DFT results

crystal; space group; functional; atomic volume [Å³/atom]; measured
rock-salt rubidium chloride; Fm-3m; SevenNet-l3i5 (machine-learned potential); 37.4; volume 35.60 Å³/atom (diffraction)